Computed values

According to PBEsol, Ag₄Au₅Mn [P2/m] (remark: not the ground state; without LO-TO splitting) has a highest phonon wavenumber at q = 0 (without LO–TO splitting) of 197 cm⁻¹.
According to PBEsol, AmBr2 [P21/c] (remark: without LO-TO splitting) has a highest phonon wavenumber at q = 0 (without LO–TO splitting) of 147 cm⁻¹.
According to HSE06, Mg3TaAu4 [P4/mmm] (remark: without LO-TO splitting) has a highest phonon wavenumber at q = 0 (without LO–TO splitting) of 259 cm⁻¹.
According to PBEsol, Co2AgSn4 [R-3m] (remark: without LO-TO splitting) has a highest phonon wavenumber at q = 0 (without LO–TO splitting) of 212 cm⁻¹.
According to PBEsol, Pb₂Zn₃SnS₆ [P3m1] (remark: without LO-TO splitting) has a highest phonon wavenumber at q = 0 (without LO–TO splitting) of 266 cm⁻¹.
At the EAM (force field) level, Pd₂Cu₃ [I4/mmm] (remark: doubtful: it relaxed to a cell whose proportions differ from the given one's by over 8%; without LO-TO splitting) shows a highest phonon wavenumber at q = 0 (without LO–TO splitting) of 214 cm⁻¹.
At the BLYP level, YCuF₆ [R-3m] (remark: doubtful; without LO-TO splitting) shows a highest phonon wavenumber at q = 0 (without LO–TO splitting) of 537 cm⁻¹.
Experimentally, C28H18N2O2 (P21/c) has a highest zone-centre phonon of 3376 cm⁻¹ (powder, infrared absorption in KBr). According to rVV10, C₂₈H₁₈N₂O₂ [P2₁/c] (remark: without LO-TO splitting) has a highest phonon wavenumber at q = 0 (without LO–TO splitting) of 3421 cm⁻¹.